DFT results

| formula | space group | case | method | V/N [Å³ per atom] | experimental value |
|---|---|---|---|---|---|
| zircon-type VBiO4 | - | - | r²SCANh | 14.2 | volume 14.63 Å³/atom (diffraction) |
| Al4Na2O7 | P-3 | - | GGA-PBEsol | 10.4 | - |
| CuNa2AsS4 | I-4 | - | r²SCAN+rVV10 | 21.5 | - |
| InCs6Sb3 | P2_1/m | - | r²SCAN+rVV10 | 45.1 | - |
| Li2Ba3Fe4As6 | C2/m | - | r²SCAN | 23.8 | - |
| Zn2PtSi | I-42d | - | r²SCANh | 16.9 | - |
| TaOBr3 | C2/m | - | r²SCAN | 27.7 | - |
| Fe3N | C222_1 | - | r²SCAN | 10.5 | Fe3N (P6322): volume 10.58 Å³/atom (diffraction) |
| B8 MgTe | - | - | r²SCAN+rVV10 | 26.0 | MgTe (P63mc): volume 33.00 Å³/atom (diffraction) |
| MnNiMgF6 | P4_2nm | - | r²SCAN+U | 11.7 | - |
| Y3Ni3InSb2 | Imm2 | - | r²SCAN | 21.5 | - |
| Zr13Mg4O30 | P-1 | - | r²SCAN | 11.6 | - |
| TiZr2N4 | I-42d | - | r²SCANh | 10.7 | - |
| HgZnGeS4 | I-4 | - | r²SCAN+rVV10 | 22.0 | - |
| Ta2PbTlO5F3 | P2_1/c | - | r²SCAN | 15.2 | - |
| K3Fe2ScSe6O18 | P-31m | - | r²SCAN | 18.4 | - |
| BiSe | C2/m | - | HSE06+D3 | 31.4 | BiSe (Fm-3m): volume 26.87 Å³/atom (diffraction) |
| W5Al12N13 | I-4m2 | - | r²SCAN | 11.3 | - |
| Mn2LaNTe2 | Pmmn | - | r²SCAN | 25.1 | - |
| Cu4Pd5Sm | Cmmm | - | r²SCAN | 14.7 | - |
| IrZrY2 | Pnma | - | r²SCAN | 25.5 | - |
| PaGe | Fm-3m | - | GGA-PBEsol | 24.1 | - |
| GeIr3Te2 | P-3m1 | - | r²SCAN+D4 | 18.7 | - |
| SnSb2Se | R3m | - | HSE06+D3 | 27.7 | - |
| Cr4YLa3O16 | P1 | - | r²SCAN+U | 14.5 | - |
| Sn5In6 | I4/mmm | - | GGA-PBEsol | 25.9 | - |
| TaNaO3 | R3c | - | r²SCAN+rVV10 | 11.7 | TaNaO3 (Pnma): volume 11.74 Å³/atom (diffraction) |
| AlMgCaNaS4 | Pc | - | r²SCAN | 24.2 | - |
| zinc-blende Sn0.5Si0.5 | - | - | r²SCAN+rVV10 | 27.0 | - |
| FeMoO3 | C2/m | - | r²SCAN+U | 12.2 | - |
| RbB2PO6 | Pna2_1 | no spin | r²SCAN | 13.3 | - |
| ZrPbTl3Te4I | C2/c | - | r²SCAN+rVV10 | 34.9 | - |